{"formula": "TlGaSe2 (thallium gallium selenide)", "sg": "I4/mcm", "xc": "DFT-r2SCAN", "atomic volume [Å³/atom]": 27, "experiment": "volume = 26.01 Å³/atom (diffraction)"}